According to AM05, rock-salt lanthanum nitride (No. 225) has a GH of 68.08 GPa, a Hill Young's modulus EH of 173.4 GPa, a C11 of 214.8 GPa, a C12 of 84.09 GPa, a C44 of 69.94 GPa and a Poisson's ratio (Voigt–Reuss–Hill average) of 0.274. According to RPBE, a nanosheet of ordered TiS0.5Se1.5 (fixed Sn2SSe3 cell) has an E_vac − E_VBM of 5.8 eV. At the SCAN level, Si2CGe (No. 6) (under 1.5 GPa pressure) shows a calculated bandgap energy of 0.0 eV. At the PBEsol level, Sc5GaN6 (No. 187) shows a hole effective mass mh* harmonically averaged over directions of 0.304 m_e, a GH of 69.25 GPa, a Hill Young's modulus EH of 183.1 GPa, a Poisson's ratio (Voigt–Reuss–Hill average) of 0.322 and an aggregate compressional wave velocity VP of 8.041 km s⁻¹. According to MACE-MPA-0 (machine-learned potential), ordered Sn0.5Si0.5O2 (No. 5) has an average volume per atom of 19 Å3/atom. Experiment gives TiO (C2/m) a formation enthalpy of -542.6 kJ/mol (298 K, Kubaschewski thermochemical tables). According to revPBE, α-titanium monoxide (No. 12) (remark: doubtful: it includes the strain energy of another functional's geometry) has a formation energy of -2.3 eV atom⁻¹. At the PBEsol level, a nanosheet of GeSc2Se2Te2 (biaxially strained in plane by +0.5%) (remark: doubtful) shows an E_vac − EF of 5.1 eV. According to r2SCAN, RuIrO4 (No. 65) (biaxial ε∥ = -0.8%, (010) plane) (remark: doubtful) has a shortest Ir–X distance (X in the first shell) of 1.969 angstrom. At the PW91 level, Cu3TaAs2I2 (Cmm2) (+0.75% biaxial strain in the (010) plane) shows an electron effective mass m* of 1.28 m_e. At the PBEsol level, ordered TiGe0.25Si1.75 (No. 5) (-3% strain applied along the [001] axis) shows an average volume per atom of 14 Å3/atom. At the MACE-MPA-0 (machine-learned potential) level, Cu6SeS5 (No. 8) shows an average volume per atom of 18 Å3/atom. Experimentally, MgTiO3 (R-3) has a highest zone-centre phonon of 714 cm⁻¹ (powder, 293 K, Raman spectroscopy). At the SevenNet-0 (machine-learned potential) level, magnesium titanate (No. 15) (remark: without LO-TO splitting) shows a top zone-centre optical mode of 821 cm^-1. At the PBE level, ordered Hf0.5Zr0.5O2 (No. 12) shows a formation energy of -3.4 eV atom⁻¹. At the PBEsol level, MnPdNi2 (R3m) (remark: not the ground state) shows a density of 9.839 g cm⁻³, an average nearest-neighbor distance of 2.478 angstrom, a lattice constant a of 2.570 angstrom, a cell parameter along the c axis of 24.67 angstrom and an avg. NN distance at the Mn site (12 neighbors) of 2.550 angstrom. At the PBE level, CuCd2ZnO4 (No. 6) shows an average volume per atom of 14 Å3/atom. Experimentally, MgNb2O6 (Pbcn) has an optical gap of 4.2 eV (single crystal, 15 K, optical absorption edge). According to HSE06@PBE, MgNb2O6 (P2/c) has a calculated Eg^dir of 2.702 eV. At the PBE level, PtRuGeSi (No. 26) shows a formation energy of -0.5 eV atom⁻¹. Measurements on unstrained ScAlO3 (Pnma) find a volume of 9.30 Å³/atom (293 K, diffraction). At the rigid-ion Morse (force field) level, scandium aluminate perovskite (biaxial ε∥ = -1.2%, (001) plane) shows an average volume per atom of 9 Å3/atom. As measured, Au (Fm-3m) has a volume of 16.88 Å³/atom (293 K, diffraction). According to PET-MAD-S 1.6 (machine-learned potential), Au (Im-3m) has an average volume per atom of 18 Å3/atom. According to PBE, NbPtS4 (P2/m) has a DOS within ~0.2 eV of EF of 0.586 states/eV per atom. At the LDA level, PdNi (No. 166) (biaxial ε∥ = -1%, (0001) plane) shows a DOS within ~0.2 eV of EF of 1.638 states/eV per atom, an average Fermi velocity of 2.941 10⁵ m/s, a degree of spin polarisation around EF of -69.05 %, a maximum local spin moment of 0.736 Bohr magnetons, a strain energy per atom of 3.327 meV/atom and a mean biaxial stress (tension positive) of -4.268 GPa. At the PW91 level, Cs2MoNaF6 (No. 225) shows a net spin moment of 0.3 μB/atom. According to LDA, InAlO3 (No. 155) (biaxial ε∥ = +1%, (10-10) plane) has a calculated bandgap energy of 2.4 eV. According to PBEsol, ordered Sn0.375Si0.125Ge0.5 (No. 156) (biaxial ε∥ = -2.4%, (11-20) plane) has an out-of-plane strain normal to (11-20) of 1.843 %.